First-principles data

We ran HSE06 on δ-lithium aluminium oxide and found that its calculated bandgap energy is 8.1 eV.
When rhombohedral lithium indate (space group R$\bar{3}$m, #166) is calculated with DD-r²SCANH with spin-orbit coupling, the calculated bandgap energy is 5.2 eV. In experiments on LiInO2 (tetragonal, I41/amd), the band gap is 4.0 eV (powder, UV-vis diffuse reflectance).
When tetragonal SrRaSbH (space group P4/nmm, #129) is calculated with HSE06, the calculated bandgap energy is 1.2 eV.
When tetragonal ThCuNSe (space group P4/nmm, #129) is calculated with HSE06, the calculated bandgap energy is 2.3 eV.